Computed values

Within r2SCAN+rVV10, half-Heusler lanthanum platinum bismuthide (F-43m) is found to have a cell volume per atom of 27.4 Å³/atom.

Nb2CCl2 (R-3m) was studied in optB86b-vdW, where its cell volume per atom equals 15.9 Å³/atom.

KBaCa2Sb2F (Cmcm) was studied in r²SCAN, where its cell volume per atom equals 31.0 Å³/atom.

Within r2SCAN+rVV10, CsZnScTe3 (Cmcm) is found to have a cell volume per atom of 33.4 Å³/atom.

EuIr2As2 (P4/nmm) was studied in r²SCAN, where its cell volume per atom equals 18.3 Å³/atom.

Within r²SCAN, Tl2ZnF4 (I4/mmm) is found to have a cell volume per atom of 16.8 Å³/atom.

Within r2SCAN+rVV10, LiPbCl3 (R3c) is found to have a cell volume per atom of 23.7 Å³/atom.

Ca2SbI (R-3m) was studied in r2SCAN+rVV10, where its cell volume per atom equals 34.3 Å³/atom.

Within r²SCAN, neodymium phosphate (NdPO4) (C222) is found to have a cell volume per atom of 14.5 Å³/atom. Experimentally, NdPO4 (P21/c) has a volume of 12.14 Å³/atom (diffraction).

Zr2SnH3 (P4/nmm) was studied in r²SCAN, where its cell volume per atom equals 13.3 Å³/atom.

Within r²SCAN, lanthanum dialuminide (LaAl2) (I4_1/amd) is found to have a cell volume per atom of 25.7 Å³/atom.

calcium magnesium silicide (CaMgSi) (P6_3/mmc) was studied in PBEsol, where its cell volume per atom equals 22.0 Å³/atom. Experiment gives CaMgSi (Pnma) a volume of 22.68 Å³/atom (100 K, diffraction).

K2CaF4 (Pbam) was studied in r2SCAN+rVV10, where its cell volume per atom equals 17.2 Å³/atom.

Y2GeI2 (R-3m) was studied in optB86b-vdW, where its cell volume per atom equals 32.0 Å³/atom.

rocksalt lutetium monosulfide was studied in PBE, where its cell volume per atom equals 19.5 Å³/atom. In experiments on it, the volume is 19.12 Å³/atom (diffraction).

BaNiTeO6 (P312) (spin polarisation off) was studied in r2SCAN+rVV10, where its cell volume per atom equals 14.2 Å³/atom.

AgBi2O6 (P2_1/c) was studied in r²SCAN, where its cell volume per atom equals 13.7 Å³/atom.

Within r²SCAN, Hf8Ni9Sn8 (P-4m2) is found to have a cell volume per atom of 18.1 Å³/atom.

germanium telluride (GeTe) (R-3m) was studied in r2SCAN+D4, where its cell volume per atom equals 28.9 Å³/atom. As measured, GeTe (Fm-3m) has a volume of 27.16 Å³/atom (diffraction).

Hf3WC4 (Pm-3m) was studied in PBEsol, where its cell volume per atom equals 11.6 Å³/atom.

Within r2SCAN+rVV10, TiTa2O7 (I-4m2) is found to have a cell volume per atom of 13.0 Å³/atom.

Within HSE06+D3, ThBeAsN (R-3m) is found to have a cell volume per atom of 16.8 Å³/atom.

PbLa2I2 (P-3m1) was studied in r2SCAN+rVV10, where its cell volume per atom equals 40.6 Å³/atom.

Within r2SCAN+rVV10, TlLaTeSe (P3m1) is found to have a cell volume per atom of 34.9 Å³/atom.

Within r²SCAN, LaRhGe3 (I4mm) is found to have a cell volume per atom of 19.9 Å³/atom.

Within r²SCAN, Y2ZnS4 (Fd-3m) is found to have a cell volume per atom of 23.6 Å³/atom.

Hf8Cu16Si16H (Cm) (spin polarisation off) was studied in r²SCAN, where its cell volume per atom equals 13.8 Å³/atom.

USb2O6 (C2/m) was studied in r2SCAN+rVV10, where its cell volume per atom equals 14.7 Å³/atom. Experimentally, it has a volume of 14.96 Å³/atom (diffraction).

Within r²SCAN, TmBe3N3 (P6_3/mmc) is found to have a cell volume per atom of 8.9 Å³/atom.

Ta2SiAs2 (I-4m2) was studied in r²SCAN, where its cell volume per atom equals 16.6 Å³/atom.

MnP-type molybdenum monoarsenide (Pnma) was studied in PBE, where its cell volume per atom equals 16.4 Å³/atom.

CsPb2Cl9 (P63/mmc) was studied in r2SCAN+rVV10, where its cell volume per atom equals 35.4 Å³/atom.